Within GFN1-xTB (tight binding), SnSiGe2 (space group I-42d) (-1% biaxial strain in the (001) plane) is found to have a volume of 25.0 Å³ per atom.
Within DFT (PBEsol), Au3In2Bi (space group C2/m) is found to have a volume of 21.7 Å³ per atom.
Within DFT (PBE), W3MoO12 (tungsten molybdenum oxide) (space group No. 75) (-3% uniaxial strain parallel to [001]) is found to have a volume of 13.9 Å³ per atom.
Ge3Sn (space group No. 156) was studied in GFN1-xTB (tight binding), where its volume equals 26.2 Å³ per atom.
1T-NbTe2 (space group P-3m1) was studied in optB86b-vdW, where its volume equals 26.4 Å³ per atom. When NbTe2 (C2/m) is measured, the volume is 26.20 Å³/atom (diffraction).
Within MACE-MPA-0+D3(BJ) (machine-learned potential), GaAlN2 (gallium aluminum nitride) (space group No. 31) is found to have a volume of 10.9 Å³ per atom.
Sn2Si3 (tin silicide) (space group No. 166) was studied in GFN1-xTB (tight binding), where its volume equals 26.0 Å³ per atom.
Within DFT (PBE), SnSi7 (space group P-4m2) is found to have a volume of 22.1 Å³ per atom.
Cd2Mn3O8 (cadmium manganese oxide) (space group No. 12) was studied in CHGNet 0.3.0 (machine-learned potential), where its volume equals 11.9 Å³ per atom. When it is measured, the volume is 11.22 Å³/atom (diffraction).
hcp rhenium (space group No. 194) was studied in r2SCAN meta-GGA, where its volume equals 14.7 Å³ per atom. In experiments on it, the volume is 14.71 Å³/atom (diffraction).
Within DFT (PBEsol), Be2MnScSi2 (beryllium manganese scandium silicide) (space group No. 164) (4 GPa) is found to have a volume of 11.6 Å³ per atom.
TaNbP2 (space group Pmm2) was studied in MACE-MPA-0 (machine-learned potential), where its volume equals 15.5 Å³ per atom.
Within DFT (PBE), zinc-blende cadmium sulfide (+1.5% biaxial strain parallel to (111)) is found to have a volume of 26.6 Å³ per atom. When unstrained CdS (F-43m) is measured, the volume is 24.81 Å³/atom (diffraction).
Within DFT (PBE), LaRh3Co3Sn4 intermetallic (space group No. 187) is found to have a volume of 18.0 Å³ per atom.
Within DFT (PBE), Ga4As2NSb (space group No. 6) is found to have a volume of 21.6 Å³ per atom.
Within SevenNet-0 (machine-learned potential), Tl2IBr (space group No. 123) is found to have a volume of 41.9 Å³ per atom.
wurtzite GaSb (space group P63mc) was studied in DFT-LDA, where its volume equals 28.0 Å³ per atom.
ScCo4Al8 intermetallic (space group No. 139) (+0.8% biaxial strain parallel to (110)) was studied in PET-OMat-S (machine-learned potential), where its volume equals 14.1 Å³ per atom.
Within PET-OMat-S+D3(BJ) (machine-learned potential), monoclinic GaInO3 (5 GPa) is found to have a volume of 12.2 Å³ per atom. Measurements on GaInO3 (P63/mmc) at ambient pressure find a volume of 11.42 Å³/atom (diffraction).
MgCu2 intermetallic (space group No. 139) (-3% uniaxial strain parallel to [100]) was studied in PBE+D3(BJ), where its volume equals 13.5 Å³ per atom. In the lab, unstrained MgCu2 (Fd-3m) shows a volume of 14.42 Å³/atom (diffraction).
Fe2P-type Pd2Ge was studied in PET-OMAD-S (machine-learned potential), where its volume equals 14.7 Å³ per atom.
Within DFT (PBEsol), Ti3Al3C5 (space group P63/mmc) (+2% biaxial strain in the (0001) plane) is found to have a volume of 10.9 Å³ per atom.
MoNbO4 (molybdenum niobium oxide) (space group No. 65) was studied in PBEsol+U, where its volume equals 11.3 Å³ per atom.
In4NPAs2 (space group No. 111) (0.5 GPa) was studied in PET-MAD-S 1.6 (machine-learned potential), where its volume equals 23.8 Å³ per atom.